PET-OMAD-S (machine-learned potential) gives GeF2 (#62) a V/N of 15 A^3/atom. Measurements on GeF2 (P212121) find a volume of 16.73 Å³/atom (diffraction).
DFT (PBEsol) predicts that hexagonal Pt2Si (-3% biaxial strain in the (0001) plane) has a V/N of 14 A^3/atom. Measurements on unstrained Pt2Si (I4/mmm) find a volume of 15.49 Å³/atom (diffraction).